C3H10CaCl2N2O4 (P-1): calculated and measured properties

Volume: expt.: 11.55 Å³/atom (293 K, diffraction) | calculated: r2SCAN+rVV10 10.85 Å³/atom